First-principles data

Formula  Space group  Case  Method  Remark  Result  observed
NiSi  Pmmn  Au substituting for Si, 1 in 16  LDA  doubtful: it includes the strain energy of another functional's geometry  substitution energy 1.46 eV  -
FeNi4  I4/m  -  r2SCAN  -  net magnetic moment 1.16 μB/atom  Fe0.2Ni0.8 (alloy, Fm-3m): saturation moment per atom 1.06 μB (magnetization below 5 K)